Computed values

DFT (LDA) predicts that rhombohedral In4AsBi3 (R3m) has a volume per atom of 34.7 A^3/atom. BEEF-vdW gives MgZrPd2 (I4/mmm) a volume per atom of 17.9 A^3/atom. WC gives antifluorite Li2O ((110) in-plane biaxial strain of -4.5%) a volume per atom of 7.7 A^3/atom. In experiments on unstrained Li2O (Fm-3m), the volume is 8.26 Å³/atom (diffraction). HISS predicts that Sc2ZnIn (Fm-3m) has a volume per atom of 20.6 A^3/atom. DFT (r2SCAN) predicts that cubic ScCuPtSn (F-43m) has a volume per atom of 17.0 A^3/atom. r2SCAN-L gives CaLi2In (Fm-3m) a volume per atom of 21.7 A^3/atom. DFT (LDA) predicts that orthorhombic Hf3BN2 (Immm) ((001) in-plane biaxial strain of -2.25%) has a volume per atom of 11.4 A^3/atom. hybrid DFT (HSE06) predicts that monoclinic Sr2Ag3In (Cm) has a volume per atom of 27.5 A^3/atom. DFT (LDA) gives tetragonal LaScGa2 (P4/mmm) (ε_[001] = +0.5%, uniaxial) a volume per atom of 21.0 A^3/atom. DFT (PBEsol) gives AgHg2InS4 (I-42m) (+3% uniaxial strain along [001]) a volume per atom of 24.7 A^3/atom. hybrid DFT (HSE06) gives Hg2ZnSeTe2 (Imm2) (at 3 GPa) a volume per atom of 29.3 A^3/atom. HISS predicts that cubic Cu4Si (Im-3m) has a volume per atom of 15.4 A^3/atom. DFT (PBEsol) gives alpha-cristobalite GeO2 (P41212) ((110) in-plane biaxial strain of +1%) a volume per atom of 15.1 A^3/atom. Experiment gives unstrained GeO2 (P42/mnm) a volume of 9.21 Å³/atom (diffraction). DFT (r2SCAN) gives tetragonal Al2BAs3 (I-4m2) ((001) in-plane biaxial strain of -0.75%) a volume per atom of 19.5 A^3/atom. HISS predicts that Pb2Fe2OS2F2 (I4/mmm) (-2% biaxial strain in the (001) plane) has a volume per atom of 16.4 A^3/atom. DFT (PBEsol) predicts that monoclinic ordered InP0.5As0.5 (C2/m) has a volume per atom of 21.4 A^3/atom. PET-OMat-S (machine-learned potential) gives hexagonal ordered Zn0.75Cd0.25S (P63mc) a volume per atom of 21.6 A^3/atom. AM05 predicts that monoclinic In2AlGaAs2Sb2 (Pm) has a volume per atom of 28.6 A^3/atom. PET-MAD-S 1.6 (machine-learned potential) predicts that hexagonal HfPd2Al (P63/mmc) has a volume per atom of 16.7 A^3/atom. MACE-MPA-0+D3(BJ) (machine-learned potential) predicts that orthorhombic Sc2Se2Te (Immm) (P = 2 GPa) has a volume per atom of 24.3 A^3/atom. HSE06+D3(BJ) gives trigonal NbSnSSe3 (P3m1) a volume per atom of 21.7 A^3/atom. DFT (PBEsol) gives Nb3Au (Pm-3n) a volume per atom of 17.3 A^3/atom. As measured, it has a volume of 17.73 Å³/atom (diffraction). DFT (PBEsol) predicts that CaNi2Al (R-3m) has a volume per atom of 17.7 A^3/atom. r2SCAN+SOC predicts that η-AuSn4 (Ccce) (-0.8% biaxial strain in the (010) plane) has a volume per atom of 25.2 A^3/atom. In the lab, unstrained AuSn4 (Aea2) shows a volume of 24.84 Å³/atom (diffraction). HSE06+D3 gives trigonal InSiS3 (P-31m) ((0001) in-plane biaxial strain of -0.5%) a volume per atom of 22.0 A^3/atom. DFT (r2SCAN) gives half-Heusler TiPtGe (P = 15 GPa) a volume per atom of 16.3 A^3/atom. DFT (PBEsol) predicts that tetragonal RbLiCdS2 (I-4m2) has a volume per atom of 23.5 A^3/atom. PET-OMAD-S (machine-learned potential) predicts that W3Zn2CdIn6 (Fmmm) has a volume per atom of 18.0 A^3/atom. DFT (PBEsol) predicts that tetragonal Rb2O (P42/mnm) has a volume per atom of 29.8 A^3/atom. Experiment gives Rb2O (Fm-3m) a volume of 25.52 Å³/atom (diffraction). DFT (PBEsol) gives YAu2Ge2 (I4/mmm) a volume per atom of 19.4 A^3/atom. PET-OMat-S (machine-learned potential) predicts that Sr2HfS4 (I4/mmm) has a volume per atom of 26.1 A^3/atom. BEEF-vdW gives tetragonal BeSe (P42/mnm) a volume per atom of 18.4 A^3/atom.